When a (0001)-oriented film of AcAt3 (about 12 Å thick, with Cl for the outermost At) is calculated with sX-LDA, the calculated E_g is 2.56 eV.
We ran r²SCANh on a neutral Ge antisite on the Sn site (next to 2 Ge and 2 Si) in Si5Ge3Sn2 [Imm2, No. 44] (30-atom cell) and found that its calculated largest spacing between adjacent energy levels near the Fermi level is 0.785 eV and its calculated occupied-unoccupied gap is 0.785 eV.
When a neutral Si antisite on the Cu site in CuAuSi2 [P2/m, No. 10] (32-atom cell, from the pure elements) is calculated with HSE06 (remark: doubtful: it includes the strain energy of another functional's geometry), the formation enthalpy is 2.07 eV.
We ran DD-r²SCANH on a Sb dopant on a Hf site in ZrHfO4 [I41md, No. 109] (1 in 4) and found that its calculated largest spacing between adjacent energy levels near the Fermi level is 2.733 eV, its calculated occupied-unoccupied gap is 1.709 eV, its total spin moment per cell is 1 μ_B and its largest atomic spin magnetic moment is 0.374 μ_B.
When the (101) face of VTi2Ge2 [P4/mbm, No. 127] (6.2 Å film) is calculated with PBEsol, the vacuum work function is 4.06 eV.
We ran r2SCAN on a Mo dopant on a Mn site in β-Al9Mn3Si (1 in 6) and found that its substitution energy is 0.32 eV.
When a neutral Pd vacancy (site 3 of 4) in BiPd8Pt2 [P-1, No. 2] (33-atom cell, from the pure elements) is calculated with PET-OMAD-S (machine-learned potential), the formation enthalpy is 0.96 eV.
We ran vdW-DF on the (0001) face of In3Au2 [P63/mmc, No. 194] (13.2 Å film) (remark: doubtful) and found that its mean density of states in a window of roughly ±0.2 eV centred on E_F is 0.423 states/eV per atom.
We ran HSE06 on a neutral Cr antisite on the Rh site in RhCr2N [P-6m2, No. 187] (36-atom cell) and found that its mean density of states in a window of roughly ±0.4 eV centred on E_F is 0.590 states/eV per atom.
We ran LDA on a neutral Al-on-Cu antisite in RuCuAl4 [P4/mmm] (under +0.75% of biaxial strain in the (001) plane, 24-atom cell) and found that its mean density of states in a window of roughly ±0.4 eV centred on E_F is 0.476 states/eV per atom.
When Cd2Mg2Se3Te [R3m, No. 160] is calculated with MACE-MPA-0+D3(BJ) (machine-learned potential), the isotropic shear modulus μ (Hill approximation) is 12.92 GPa, the polycrystalline Young's modulus (Hill) is 35.33 GPa, the c11 is 67.18 GPa, the c12 is 35.09 GPa, the c13 is 31.36 GPa and the c33 is 70.43 GPa.
We ran PBEsol on Ni3PtCo2 [Amm2, No. 38] and found that its wavenumber of the lowest-lying optical phonon at the Brillouin zone centre (negative if imaginary) is 92.39 cm-1.
We ran SevenNet-0 (machine-learned potential) on the (10-10) face of CrLiSe2 [P-3m1, No. 164] (9.5 Å film) and found that its surface energy is 0.48 J/m^2.
We ran HISS+SOC on a Se dopant on a S site (5-fold site) in PdNa2S2 [Cmc21, No. 36] (1 in 20) and found that its calculated largest spacing between adjacent energy levels near the Fermi level is 2.552 eV and its calculated occupied-unoccupied gap is 2.552 eV.
When the (11-20) surface of CoNi [P-6m2] (3.7 Å film) is calculated with EAM (force field), the surface energy is 2.19 J/m^2.
We ran HSE06 on CaAg2Se2 [P-3m1] and found that its E_f is -1.00 eV atom⁻¹.
We ran PET-OMat-S+D3(BJ) (machine-learned potential) on Zr2Hf3SSe9 [Cm, No. 8] and found that its E_f is -1.38 eV atom⁻¹.
When a Rh dopant on a Nb site in CuAu-type IrNb (12.5% Rh) is calculated with r2SCAN, the unit cell dimension a is 2.851 Å, the c lattice constant is 3.852 Å, the mean distance between the dopant and its 12 nearest neighbours is 2.765 Å and the volume change per atom is -1.143 %.
We ran r²SCAN+SOC on the (110) face of B2 TlLi (16.9 Å film) and found that its calculated E_g is 0.00 eV.
When a neutral Mg vacancy in MgCaF4 [C2/c, No. 15] (24-atom cell) is calculated with PBEsol, the total spin moment per cell is 2 μ_B and the largest atomic spin magnetic moment is 0.562 μ_B.
We ran HSE06 on V2MgSe4 [C2/m, No. 12] and found that its calculated E_g is 0.00 eV.
When PdCs2I2Cl4 [I4/mmm, No. 139] is calculated with PBEsol, the cell volume per atom is 31.5 Å³ per atom. As measured, it has a volume of 33.15 Å³/atom (diffraction).
We ran r²SCAN+rVV10 on CoPd3Se6 [R-3] and found that its mean density of states in a window of roughly ±0.4 eV centred on E_F is 0.486 states/eV per atom.
When the (10-10) face of Cu6La2Sr [P6/mmm, No. 191] (12.8 Å film) is calculated with HSE06, the vacuum work function is 3.11 eV.
When a Pd dopant on a Cu site in In2Cu4TiMg [P4/mmm, No. 123] (1 in 16) is calculated with LDA, the mean density of states in a window of roughly ±0.4 eV centred on E_F is 0.359 states/eV per atom.
We ran WC on the (110) face of ZnRhZrMg [F-43m, No. 216] (9.1 Å film) (remark: doubtful: it includes the strain energy of another functional's geometry) and found that its surface energy is 1.55 J/m^2.
When Ir3NiB3 [R-3] is calculated with PET-OMat-S (machine-learned potential), the E_f is -0.19 eV atom⁻¹.
We ran mBEEF on a neutral W vacancy (site 4 of 4) in Mo7W5 [P2/m, No. 10] (24-atom cell, Mo-rich) (remark: doubtful: it includes the strain energy of another functional's geometry) and found that its formation enthalpy is 3.53 eV.
We ran MVS on a neutral Ta-on-V antisite (site 2 of 2) in TaWV2S8 [Pmm2] (24-atom cell) and found that its mean density of states in a window of roughly ±0.4 eV centred on E_F is 0.308 states/eV per atom, its spin polarization near the Fermi level is -22.67 %, its total spin moment per cell is 4.796 μ_B and its largest atomic spin magnetic moment is 1.271 μ_B.
We ran HSE06 on a Zn dopant on a W site in WBaO4 [C2/c, No. 15] (1 in 4) and found that its calculated largest spacing between adjacent energy levels near the Fermi level is 2.840 eV, its calculated occupied-unoccupied gap is 2.840 eV, its total spin moment per cell is 4 μ_B and its largest atomic spin magnetic moment is 0.843 μ_B.
When Zr substituting for La (next to 4 Ag, 6 La and 4 Mg) in Mg2La3Ag [C2/m] (1 in 12) is calculated with HSE06, the mean density of states in a window of roughly ±0.4 eV centred on E_F is 0.840 states/eV per atom.
We ran r²SCAN+rVV10 on Pb substituting for Y in YScAl2N4 [R3m] (1 in 4) and found that its substitution energy is 6.13 eV.